Simulation summary

DFT-LDA gives Ga3AsSb2 (P3m1) (at 4 GPa) a DOS near EF (about ±0.2 eV) of 0.028 states/eV per atom.

N12 gives tetragonal VGeAs (I4mm) a DOS near EF (about ±0.2 eV) of 0.523 states/eV per atom and an average electron speed at the Fermi level of 3.180 10⁵ m/s.

MGGAC gives Sr2Ge (Fm-3m) (-1.5% uniaxial strain along [111], other dimensions held) a calculated E_gap of 0.74 eV.

HISS gives monoclinic TlSrFCl2 (P21/m) a calculated smallest valence-to-conduction band gap at the same k-point of 5.697 eV.

WC gives rhombohedral BeCd3TeSe3 (R3m) (remark: doubtful: it includes the strain energy of another functional's geometry) an energy relative to the composition-weighted average of BeCd3Se4 and BeCd3Te4 in their P-43m forms of 14.62 meV/atom.

BEEF-vdW gives tetragonal ZrTi2Si2 (P4/mbm) a DOS near EF (about ±0.2 eV) of 0.785 states/eV per atom.

GW (G0W0 from r2SCAN) gives GaAl5PAs5 (P3m1) (+2.4% biaxial strain in the (0001) plane) a calculated E_gap of 1.99 eV.

PBEsol+DMFT gives monoclinic CoAsS4 (C2/m) a maximum long-time d-shell magnetic moment in the paramagnetic phase of 0.000 μB and a largest instantaneous d-shell magnetic moment of 1.314 μB.

r2SCAN+D3(BJ) gives TaWSe3S (Pm) a volume per atom of 20.5 Å^3/atom.

DFT (PBEsol) predicts that tetragonal ordered MgSe0.2Te0.8 (I-4m2) (-1% biaxial strain in the (001) plane) has a lowest optical-branch frequency at the BZ center (negative for an imaginary mode) of 36.13 cm-1, an ε∞ (isotropic average) of 5.492, a zero-frequency electronic refractive index (directional average) of 2.344 and a birefringence (ne − no) of 0.006.

r2SCAN meta-GGA predicts that orthorhombic Mg3HfZr2Ir3Al3 (Imm2) has a max. Γ phonon freq. (computed cell) of 370.5 cm-1 and an energy relative to the composition-weighted average of MgZrIrAl and MgHfIrAl in their F-43m forms of -0.049 meV/atom.

r2SCAN meta-GGA predicts that orthorhombic GeO2 (Ima2) (-1% uniaxial strain along [100]) has a lowest optical-branch frequency at the BZ center (negative for an imaginary mode) of 78.88 cm-1, an ε∞ (isotropic average) of 2.295 and a zero-frequency electronic refractive index (directional average) of 1.515. In experiments on unstrained GeO2 (P42/mnm), the electronic permittivity is 4.4 (along c). In experiments on unstrained GeO2 (amorphous), the refractive index is 1.607 (at 589 nm).

r2SCAN meta-GGA gives rhombohedral ordered Mg0.5Hg0.5S0.75Se0.25 (R3m) (-2% biaxial strain in the (11-20) plane) a strain-induced change in total energy of 5.125 meV/atom and a mean in-plane stress σ∥ (positive = tensile) of -1.620 GPa.

r2SCAN meta-GGA predicts that NaLi2Sb (Amm2) (remark: doubtful) has a harmonic mean of the directional hole effective masses of 0.491 mₑ.

mBEEF gives Ca2PdPtN2 (Pmmm) an E_form of -0.73 eV/atom.

GW (G0W0 from HSE06) predicts that monoclinic K2ScInO4 (P2/m) has a calculated smallest valence-to-conduction band gap at the same k-point of 5.497 eV.